formula	symmetry	case	functional	result	expt.
tetragonal AgMg2AlTe4	No. 121	-	r2SCAN with the gap of HSE06, with independent particles	largest principal value of the long-wavelength refractive index n_∞ 2.47; WDD single-effective-oscillator energy E_o 5.3 eV	-
Na3Sr2TaO6	C2/m	-	PBE0	static ε_r 13.5	-
monoclinic HgSnGeAsP (001) surface	No. 6	-	DFT-r2SCAN	surface energy per unit area 0.53 J m⁻²	-
Sc3SbTe2	P-3m1	-	DFT-r2SCAN	ρ_ph(300 K) along the best-conducting direction (r2SCAN) 38.33 μΩ cm; resistivity ratio of the least conductive to the most conductive direction at the r2SCAN level 1.16; ρ_ph(77 K) from Ziman's formula with r2SCAN 7.83 μΩ cm; phonon-limited (1/ρ)(dρ/dT) at T = 300 K from r2SCAN 0.351 % per K; r2SCAN Drude scattering time τ at 300 K 6.2 fs; unscreened plasma frequency ω_p from the r²SCAN functional 4.33 eV	-
hexagonal LuPdSn	No. 189	-	r2SCAN with the coupling to phonons	electronic heat capacity coefficient γ_el (r2SCAN functional) 3.33 mJ/(mol K²)	-
monoclinic Ba3MnSb2O9	No. 15	-	r2SCAN+U	energy gain of noncollinear order over the lowest collinear state 1.5 meV per magnetic atom; noncollinear stabilization energy with the crystal structure held fixed 1.4 meV per magnetic atom; energy gain of noncoplanar order over the lowest coplanar or collinear state 0.0 meV per magnetic atom; energy lowering from the trial's own spin structure to the most stable one found, whether collinear or non-collinear 1.5 meV per magnetic atom; relative spin angle θ for the closest neighbors that are not collinear 120 deg; net magnetic moment per magnetic atom with unconstrained spin directions 0.00 Bohr magnetons	-
orthorhombic Sr2SnO4	No. 74	-	DFT-HSE06	calculated minimum direct band gap 3.53 eV	Sr2SnO4 (Cmce): optical gap 4.6 eV (roughly, at an unstated temperature, by optical absorption)
monoclinic ZrNbTe4	No. 12	-	rev-vdW-DF2	atomic volume 27.9 Å³/atom	-
tetragonal Fe13Ir3 (102) surface	No. 123	-	DFT-r2SCAN	surface energy per unit area 2.66 J m⁻²	-
hexagonal PrPdSb (10-13) surface	No. 194	-	DFT-r2SCAN	surface energy per unit area 0.99 J m⁻²	-
ilmenite-type CaSnO3	-	temperature: 300, grain: 20, mass of: Ca, mass: 24.3	Boltzmann equation in r2SCAN+rVV10, with Ca's mass set to 24.3	relative coherence contribution to the lattice thermal conductivity at 300 K (BTE, r2SCAN, one element's mass changed) 2.33 %; Γ_4ph/Γ_total of heat-carrying phonons at 300 K (r2SCAN, BTE, mass of one element changed) 3.1 %; mean free path Λ_50 at which the normalized cumulative κ_lat reaches 0.5 (r²SCAN BTE, one element's mass modified, T = 300 K) 83.0 nm; r2SCAN phonon thermal conductivity in the a direction at 300 K from Boltzmann transport theory with one element's mass artificially altered 15.24 W m-1 K-1; b-axis lattice thermal conductivity at 300 K (BTE, r2SCAN) with the atomic mass of one element changed 15.24 W m-1 K-1; c-axis lattice thermal conductivity at 300 K from the Boltzmann transport equation in r2SCAN with the atomic mass of one element altered 10.65 W m-1 K-1	-
monoclinic CuPO4	No. 15	-	r2SCAN+U	formation energy from the elements -1.63 eV/atom	-
HgCd4S5	R3m	-	r2SCAN's bands fitted to HSE06's (with spin-orbit coupling)	band gap used in the calculation (HSE06 with spin-orbit coupling) 1.54 eV	-
Mn(SeO3)2	P21/c	-	DFT-HSE06	calculated minimum direct band gap 3.50 eV	-
Pb2GeTeSe2	P3m1	(10-13) surface	r2SCAN+rVV10	surface energy per unit area 0.39 J m⁻²	-
monoclinic Pb6Se5	No. 12	-	r2SCAN+rVV10	formation energy from the elements -0.50 eV/atom	-